{"formula": "La3AuGa2", "sg": "P4/mmm, #123", "xc": "r2SCAN", "occupation n_5d per La atom": 2.2, "mean energy of the filled lanthanum 5d states measured from the Fermi level [eV]": -2.05, "occupation n_4f per La atom": 0.2, "mean energy of the filled lanthanum 4f states measured from the Fermi level [eV]": -1.32, "occupation n_5d per Au atom": 9.6, "mean energy of the filled gold 5d states measured from the Fermi level [eV]": -4.75}
{"formula": "PdCu5Zn6", "sg": "Cmmm, #65", "xc": "r2SCAN", "reflectivity at 450 nm [%]": 41, "reflectivity at 550 nm [%]": 83, "reflectivity at 633 nm [%]": 93, "reflectivity at 650 nm [%]": 94}
{"formula": "IrInGe", "sg": "Pnma", "xc": "r2SCAN", "worst-axis ρ_0λ [×10⁻¹⁶ Ω m²]": 17.2}
{"formula": "Sc4PtCu2Ag", "sg": "R-3m, #166", "xc": "r2SCAN", "color coordinate L*": 70, "CIELAB a*": 9, "CIELAB yellow-blue coordinate b*": 18, "C* (CIELAB color)": 20}
{"formula": "LiAgOsBr6", "sg": "P-31c, #163", "xc": "r²SCAN+rVV10", "formation energy from the elements [eV per atom]": -0.58}
{"formula": "Fr3MnH6", "sg": "Fm-3m, #225", "xc": "r2SCAN", "color coordinate L*": 32, "CIELAB a*": 2, "CIELAB yellow-blue coordinate b*": -10, "C* (CIELAB color)": 10}
{"formula": "EuMgGe", "sg": "Pnma, #62", "xc": "r2SCAN", "DOS at E_F [per eV per atom]": 0.41}
{"formula": "C13H12AlCl3N2", "sg": "P-1, #2", "xc": "r²SCAN+rVV10", "formation energy from the elements [eV per atom]": -0.29}
{"formula": "TiAl5", "sg": "P6_322, #182", "xc": "r2SCAN", "first-neighbor distance r(Al–Al) [Å]": 2.81, "nearest-neighbour bond length d(Ti–Al) [Å]": 2.81}
{"formula": "Ba3Ga2GeSi", "sg": "Imm2, #44", "xc": "r2SCAN", "DOS at E_F [per eV per atom]": 0.34}
{"formula": "C4H10CdN6OS2", "sg": "P2/c, #13", "xc": "r²SCAN+rVV10", "atomic volume [Å^3/atom]": 11.2, "experimental value": "volume 11.93 Å³/atom (294 K, diffraction)"}
{"formula": "Sr2AcNpN4", "sg": "P2/m, #10", "xc": "r2SCAN", "avg. Bader vol. (Sr) [Å3]": 18.1, "avg. Bader vol. (Ac) [Å3]": 22.4, "avg. Bader vol. (Np) [Å3]": 17.2, "avg. Bader vol. (N) [Å3]": 17.3}
{"formula": "Sc12Ni6Te", "sg": "Im-3, #204", "xc": "r2SCAN", "net magnetization [μB per atom]": 0.00}
{"formula": "Cs2AcNpSe4", "sg": "P2/m, #10", "xc": "r²SCAN+rVV10", "average partial charge on cesium by Bader partitioning [e]": 0.77, "average partial charge on actinium by Bader partitioning [e]": 1.99, "average partial charge on neptunium by Bader partitioning [e]": 1.82, "average partial charge on selenium by Bader partitioning [e]": -1.34}
{"formula": "CsIrTaO6", "sg": "Imma, #74", "xc": "r2SCAN", "max. atomic-sphere spin moment m_s [μ_B]": 1.01, "energy difference E_non-AM − E_AM between the most stable non-altermagnetic and altermagnetic orders [meV per magnetic atom]": -33}
{"formula": "AlAsSe3", "sg": "C2/m, #12", "xc": "r²SCAN+rVV10", "m_e* (DOS) [m0]": 0.65, "300 K effective density of conduction-band states N_C [cm⁻³]": 1.3e+19, "energy of the next conduction band above the lowest one [eV]": 0.44, "hole eff. mass [m0]": 0.66, "hole density-of-states effective mass [m0]": 4.1, "hole effective density of states (Nv) at 300 K [cm⁻³]": 2.1e+20}
{"formula": "Ti3Ru2Pd", "sg": "P4/mmm, #123", "xc": "r2SCAN", "interband contribution to ε_2 at 3 eV": 27, "interband contribution to ε_2 at 5 eV": 12}
{"formula": "CaAu2GeS4", "sg": "I222, #23", "xc": "r²SCAN+rVV10", "formation energy from the elements [eV per atom]": -0.74}
{"formula": "Sr4Ti3MoO12", "sg": "C2/m, #12", "xc": "r²SCAN+U", "Curie–Weiss temperature [K]": -48}
{"formula": "AgRuO4F", "sg": "C2/m, #12", "xc": "r2SCAN", "occupation n_2p per F atom": 5.7, "mean energy of the filled fluorine 2p states measured from the valence band edge [eV]": -2.65}
{"formula": "V3FeRu", "sg": "C2/m, #12", "xc": "r2SCAN", "calculated energy gap [eV]": 0.00}
{"formula": "Zr5CuPb3", "sg": "P6_3/mcm, #193", "xc": "r2SCAN", "unscreened free-carrier plasma energy ħω_p [eV]": 2.70, "smallest eigenvalue of the unscreened plasma frequency tensor [eV]": 1.73, "lowest bulk plasmon energy [eV]": 15.43, "solar-weighted absorptance of an optically thick sample [%]": 49, "T_vis of a 10 nm film [%]": 25, "hyperbolic bandwidth [eV]": 0.00}
{"formula": "SrCaLa2Ni", "sg": "P4/mmm, #123", "xc": "r2SCAN", "Ca quadrupolar coupling constant C_Q (absolute value) [MHz]": 5.52, "highest ν_NQR(Ca) [MHz]": 1.18, "electric field gradient V_zz at La [×10²¹ V/m²]": 3.23, "quadrupole asymmetry parameter for lanthanum": 0.51, "La quadrupolar coupling constant C_Q (absolute value) [MHz]": 16.1, "highest ν_NQR(La) [MHz]": 3.36}
{"formula": "Sr3Ga4", "sg": "Immm", "xc": "r2SCAN", "elastic shear modulus [GPa]": 23.8, "Young's modulus [GPa]": 58.7, "ν": 0.24, "ρ [g cm⁻³]": 4.46, "bulk modulus [GPa]": 36.5, "universal anisotropy factor A_U": 0.24}
{"formula": "Mg6Ni2Sn", "sg": "Immm, #71", "xc": "r2SCAN", "atomic volume [Å^3/atom]": 19.1}
{"formula": "V2CuGa", "sg": "Pmmm", "xc": "r2SCAN", "DOS at E_F [per eV per atom]": 0.46}
{"formula": "MgPuS2", "sg": "P-3m1", "xc": "r2SCAN", "plasma energy [eV]": 0.33, "RMS Fermi velocity [×10⁵ m/s]": 1.11, "ρ_0 × λ [×10⁻¹⁶ Ω m²]": 720, "plasma frequency along the direction where it is lowest [eV]": 0.16, "plasma frequency along the direction where it is highest [eV]": 0.39, "ρλ product along the best axis [×10⁻¹⁶ Ω m²]": 520}
{"formula": "BaOsO5", "sg": "Imm2, #44", "xc": "r2SCAN", "occupation n_5p per Ba atom": 5.9, "mean energy of the filled barium 5p states measured from the valence band edge [eV]": -10.76, "occupation n_5d per Os atom": 4.6, "mean energy of the filled osmium 5d states measured from the valence band edge [eV]": -6.06, "occupation n_2p per O atom": 4.8, "mean energy of the filled oxygen 2p states measured from the valence band edge [eV]": -2.73}
{"formula": "CaScGa", "sg": "Pnma, #62", "xc": "HSE06", "calculated smallest direct band-gap energy E_g,dir [eV]": 0.52, "calculated E_gap with SO coupling [eV]": 0.43}
{"formula": "BaCuTaS4", "sg": "P2_1/m, #11", "xc": "r²SCAN+rVV10", "ρ [g cm⁻³]": 4.95}
{"formula": "C14H14ClN3O2", "sg": "P21", "xc": "HSE06", "calculated energy gap [eV]": 3.77}
{"formula": "C7H3Cl2NO4", "sg": "P-1, #2", "xc": "r²SCAN with spin–orbit coupling", "spin-orbit-induced spin splitting in the valence band [meV]": 0.00, "valence-band linear Rashba/Dresselhaus spin-splitting coefficient [eV Å]": 0.00, "spin splitting of the conduction band [meV]": 0.00, "conduction band spin splitting parameter α_c [eV Å]": 0.00}